Simulation summary

r2SCAN meta-GGA gives scandium orthotantalate (I-4m2) a cell volume per atom of 13 A^3/atom.

r2SCAN meta-GGA predicts that Al8Cu3Pt (Pm-3m) has a net magnetic moment μ of 0.0 μB/atom.

r2SCAN meta-GGA predicts that ThBiN (P4/nmm) has a cell volume per atom of 24 A^3/atom.

DFT (PBEsol) predicts that PtLiH (P4/mmm) has a line resistivity at 8 nm linewidth and 300 K (square cross-section, spin-orbit effects included) of 5.7 μΩ cm.

r2SCAN meta-GGA predicts that HfSe2 (R-3m) has an effective mass of electrons of 0.37 m0.

HSE06 hybrid DFT predicts that Sc2SeS2 (C2/m) has a cell volume per atom of 22 A^3/atom.

r²SCAN+rVV10, at 0 K, by one route predicts that Bi2AlNaRb2 (Ibam) has a spontaneous polarisation of 0.0 μC cm⁻².

r2SCAN meta-GGA gives HfGa5Sm3O14 (P1) an incompressibility of 103 GPa.

r²SCAN+rVV10 gives Pt2CsSe3 (R-3m) (spin-unpolarized) a density of 7.54 g/cm^3 and a cohesive energy of 4.28 eV per atom.

r2SCAN meta-GGA gives ReTiB (P-62m) a net magnetic moment μ of 0.0 μB/atom.

r2SCAN meta-GGA predicts that Ba2Bi2O5 (P21/c) (remark: without LO-TO splitting) has a highest Γ-point phonon frequency of 596 1/cm.

HSE06, of the electrons alone, at long wavelengths predicts that Sr2InTaO6 (I4/m) has an optical birefringence of 0.021 and an index of refraction of 1.979.

at 0 K, r²SCAN+rVV10 gives MoO3·2H2O (P1) a maximum rij^S of 93.73 pm/V, a maximum n³r (clamped) of 703.8 pm/V and a maximum clamped electro-optic figure of merit n³r/ε (ε along the field) of 31.59 pm/V.

r²SCAN+rVV10 gives Be2ZnI4Br2 (P-4n2) a ΔEf of -0.8 eV per atom.

phonons alone in r²SCAN, at 300 K predicts that SnY2SbTe2 (P-4m2) has a r2SCAN electron mean free path at 300 K of 6.2 nm.

r²SCAN with independent particles and HSE06's gap gives gamma-tin difluoride an IPA optical dielectric constant of 3.25, a reciprocal dispersive power of 20.9, a variation of the optical absorption onset with polarisation of 0.02 eV, a theoretical maximum solar cell efficiency for a film 500 nm thick of 0.0 % and an abs. coeff. (589 nm) of 0.00 per μm.

r²SCAN+rVV10 gives CeCl2F6 (C2) a principal component of the electric field gradient at the chlorine nucleus of 75.23 10²¹ V/m², an EFG asymmetry parameter η at Cl of 0.02, a pure quadrupole resonance frequency of ³⁵Cl of 74.31 MHz and a magnitude of the quadrupole coupling constant (QCC) of ³⁵Cl of 148.61 MHz.

r2SCAN meta-GGA predicts that Zn2BaLi6 (R-3m) has a density of 2.48 g/cm^3, a cohesive energy of 1.63 eV per atom and a DOS(EF) of 0.416 per eV per atom.

r²SCAN+rVV10 gives AgCs2Br4 (I4/mmm) a cell volume per atom of 36 A^3/atom.

r²SCAN+rVV10, from the elastic constants gives TlNaB2S6 (P1) a polycrystalline longitudinal sound velocity of 3.63 km s⁻¹, a S-wave velocity VS of the polycrystalline aggregate of 1.93 km s⁻¹ and a ΘD (elastic) of 220 K.

DFT (PBEsol) gives AlNb12Ge2Sb(311) surface (Fm-3) a surface energy of 2.2 J m⁻².

r2SCAN meta-GGA gives Nb4CuGe (I422) a calculated electronic band gap of 0.0 eV.

r2SCAN meta-GGA predicts that half-Heusler FeTaSb has a cell volume per atom of 17 A^3/atom.

r2SCAN meta-GGA predicts that Zn2NiLi6Si3 (Imm2) has a net magnetic moment μ of 0.0 μB/atom.

HSE06 hybrid DFT gives InY3Sb4O16 (P2) a calculated electronic band gap of 4.0 eV.

r2SCAN meta-GGA predicts that Al5RhSc (P4/mmm) has a ρph(300 K) along the best-conducting direction (r2SCAN) of 10.57 μΩ cm, a resistivity anisotropy ρ_max/ρ_min (r2SCAN) of 1.65, a phonon contribution to the resistivity at 77 K (Ziman formula, r2SCAN meta-GGA) of 1.25 μΩ cm, a temperature coefficient of resistivity (TCR) due to electron-phonon scattering at 300 K, calculated with r2SCAN of 0.39 % per K, a r2SCAN Drude scattering time τ at 300 K of 16.5 fs and a ħω_p (r²SCAN) of 4.93 eV.

r²SCAN+rVV10 gives SnZnSe2 (R3m) a cell volume per atom of 26 A^3/atom.

r2SCAN meta-GGA predicts that BaGeN2 (I-42d) has an electron DOS mass of 3.18 m0, a m*e along the lightest axis of 0.79 m0, an effective electron mass mn* in the direction of largest mass of 1.21 m0, a vertical energy gap from the conduction band edge to the next band up of 0.29 eV, a density of states effective mass of holes mdh of 2.97 m0 and a lowest hole effective mass in any crystal direction of 1.30 m0.

r²SCAN, of the electrons alone gives Li3KSe2 (C2/m) an optical birefringence of 0.033 and an index of refraction of 1.943.

PBE0 predicts that Na2HfF6 (P-31m) has a net magnetic moment μ of 0.0 μB/atom.

r2SCAN meta-GGA predicts that Pd5La (Cmmm) has a cell volume per atom of 17 A^3/atom. In experiments on Pd5La (P6/mmm), the volume is 17.97 Å³/atom (diffraction).

r²SCAN+rVV10 predicts that tetragonal Pb2CsBr5 has a min. optical phonon freq. (Γ point) of 29 1/cm, a highest optical phonon frequency for q → 0 including the nonanalytic term of 152 1/cm and an average frequency of the IR-active modes of 35 1/cm.